Computed values

gallium monoiodide (C2/m, no. 12) | rVV10 | ⟨d_NN⟩ (I site, 2-fold coordination) 2.825 angstrom
WOBr2I2 (C2/m) | vdW-DF-cx | ΔH_f -1.09 eV atom⁻¹
R-phase bismuth ferrite, -2% biaxial strain in the (10-10) plane | PBEsol+SOC | maximum local spin moment 3.613 μ_B | magnitude of the largest atomic orbital magnetic moment 0.025 μ_B [expt.: unstrained BiFeO3 (rhombohedrally distorted perovskite, R3c): ordered moment 4.11 μB (single crystal, for Fe)]
beta1-Cu3Al (Fm-3m, no. 225) | rev-vdW-DF2 | average volume per atom 12.3 Å³/atom
cupric oxide (P42/mmc, no. 131), +3% biaxial strain in the (100) plane | HSE06 | average volume per atom 11.2 Å³/atom [expt.: unstrained CuO (C2/c): volume 10.13 Å³/atom (diffraction)]
Fe2Ta2Te5Se (Pm, no. 6) | rev-vdW-DF2 (remark: doubtful: it includes the strain energy of another functional's geometry) | ΔH_f -0.28 eV atom⁻¹
CaAgSeCl (R-3m) | rVV10 (remark: without LO-TO splitting) | ω_max(Γ) 243 cm⁻¹
VNb2 (I4/mmm) | PET-OMAD-S (machine-learned potential) | Voigt–Reuss–Hill shear modulus 14.97 GPa | Young's modulus E in the Hill approximation 43.47 GPa | elastic stiffness coefficient c11 207.1 GPa | elastic stiffness coefficient c12 123.7 GPa | elastic stiffness coefficient c13 119.7 GPa | elastic stiffness coefficient c33 210.6 GPa
BaSrBiBr (R-3m, no. 166) | r2SCAN+D4 | one-third of the trace of the high-frequency dielectric tensor 5.495 | directionally averaged long-wavelength refractive index 2.344 | birefringence (n_e − n_o) -0.144
CsNaMg2AsP (Imm2, no. 44) | PET-MAD-S 1.6 (machine-learned potential) | Voigt–Reuss–Hill shear modulus 13.75 GPa | Young's modulus E in the Hill approximation 34.59 GPa | highest Γ-point phonon frequency of the simulation cell 369.4 cm⁻¹ | ΔE_mix vs. P4mm CsNaMg2P2 and P4mm CsNaMg2As2 0.705 meV per atom | isotropic Poisson ratio (VRH) 0.258 | longitudinal wave speed c_L in a polycrystal 3.701 km/s
As4Se3 (R-3m), +0.75% uniaxial strain along [1-100] | r2SCAN+D3(BJ) | cell length a 3.768 angstrom | unit-cell edge length c 39.13 angstrom | density 5.580 g/cc | average nearest-neighbor distance 2.611 angstrom | minimum first-shell distance around As 2.529 angstrom | d_max from As to its first coordination shell 2.782 angstrom
Mg2Ta2O7 (Fd-3m, no. 227) | SevenNet-l3i5 (machine-learned potential) | ΔH_f -2.68 eV atom⁻¹
ordered Sn0.125Si0.875 (Amm2, no. 38), +1.5% uniaxial strain along [001] | PBEsol | total energy per atom referenced to zero strain 1.555 meV per atom | stress along the uniaxial loading direction (positive for tension) 1.517 GPa
PtAu2Cu4 (I4/mmm) | vdW-DF-cx | ΔH_f 0.10 eV atom⁻¹
TaCr2C2N (Amm2, no. 38) | MACE-MPA-0 (machine-learned potential) | average volume per atom 9.2 Å³/atom
Ba2LaRuO6 (P-1, no. 2), at 16 GPa | r2SCAN (remark: not the ground state; doubtful: the cells may differ in a second way, such as a distortion that only some of them made, so their differences needn't come from the stated change) | lowest zone-center optical phonon frequency (negative if imaginary) 67.60 cm⁻¹
LaAuCu4 (F-43m, no. 216) | vdW-DF3-opt1 | ΔH_f -0.28 eV atom⁻¹
Ru5Ni (P-6m2, no. 187) | PET-OMat-S (machine-learned potential) | bulk modulus B 274 GPa
Ba2Ca2IBr7 (Cm, no. 8), on the lattice of Sr2Ca2IBr7 | r2SCAN+D3(BJ) (remark: without LO-TO splitting) | ω_max(Γ) 219 cm⁻¹
Rb2LiIrI6 (P-3m1), at 4 GPa | optB88-vdW | average volume per atom 32.1 Å³/atom
Al2PN (P4/mmm) | r2SCAN+rVV10 | electronic density of states near the Fermi level (within about 0.4 eV) 0.138 states/eV per atom
PdAu3Zn4 (P4/mmm, no. 123) | HSE06 | electronic density of states near the Fermi level (within about 0.2 eV) 0.228 states/eV per atom
Mg6TeS5 (P31m, no. 157) | PBEsol | ΔH_f -1.31 eV atom⁻¹
Cr6AlSi (P4/mmm, no. 123) | r2SCAN (remark: doubtful) | average volume per atom 12.7 Å³/atom
ordered Mg0.2Zn0.8 (I4/m, no. 87), on the lattice of MgAl4 | LDA | electronic density of states near the Fermi level (within about 0.2 eV) 0.361 states/eV per atom
ordered Mg0.5Zn0.5Se (Pmn21, no. 31) | r2SCAN | static k value 7.9
KCu2VO4 (I-42m, no. 121) | HSE06 | density 4.444 g/cc | average nearest-neighbor distance 1.932 angstrom | cell length a 5.363 angstrom | unit-cell edge length c 7.305 angstrom | ⟨d_NN⟩ (Cu site, 4-fold coordination) 2.122 angstrom
Ac2SeSBr2 (P-4m2, no. 115), +1.5% biaxial strain in the (001) plane | r2SCAN+D3(BJ) (remark: without LO-TO splitting) | ω_max(Γ) 214 cm⁻¹
HfZrS2Se2 (Cm), +3% uniaxial strain along [010] | rVV10 (remark: without LO-TO splitting) | ω_max(Γ) 285 cm⁻¹
RbAg3Mg4Sb4 (I4mm) | PET-OMAD-S (machine-learned potential) | bulk modulus B 19 GPa
RbNaTa2O6 (Fm-3m) | HSE06 | average volume per atom 12.7 Å³/atom
Be3ZnSe4 (P-43m, no. 215) | optB88-vdW (remark: without LO-TO splitting) | ω_max(Γ) 536 cm⁻¹